Calculations on the (100) surface of Ga2AlAs2Sb (space group I-4m2) (8.4 Å film) with PBE+D3(BJ) yield a calculated minimum direct band gap of 0.788 eV. With PET-MAD-S 1.6+D3(BJ) (machine-learned potential), we obtain for a 2D slab of In4Te2SeS (space group Pm, No. 6) (1 monolayer) a ΔH_f of -0.5 eV per atom. Calculations on a 2D slab of 1T'-MoTe2 (2-layer slab) with DFT (LDA) (remark: doubtful) yield an average DOS within approximately ±0.2 eV of the Fermi level of 0.310 states/eV per atom. With HSE06@PBE, we obtain for a zinc-blende InP(110) slab (8.3-Å-thick slab) an electron affinity of 3.7 eV. Measurements on it find an electron affinity of 4.4 eV ((110) face, derived from the photoelectric threshold). With DFT-r2SCAN, we obtain for a 2D slab of BN (space group P-6m2, No. 187) (3-layer slab) an E_vac − E_VBM of 6.0 eV. Calculations on a N dopant on an O site (NO) in Bi2O2S (space group I4/mmm, No. 139) (1/10 substitution) with DFT-PBEsol yield a lattice parameter a of 3.825 Å, a unit cell dimension c of 11.93 Å, an average bond length at the dopant site (4 nearest neighbors) of 2.235 Å and a relative variation of the volume per atom of 0.451 %. Calculations on a neutral missing Zn atom (VZn) (next to 1 S and 3 Se) in ordered ZnS0.5Se0.5 (space group R3m, No. 160) (relative to the pure elements, supercell of 28 atoms) with PBE+D3(BJ) (remark: doubtful: it includes the strain energy of another functional's geometry) yield a defect formation enthalpy ΔH_f of 2.9 eV. With PET-OMat-S (machine-learned potential), we obtain for rock-salt SnTe an average volume per atom of 33 Å³/atom. Experimentally, it has a volume of 31.55 Å³/atom (diffraction).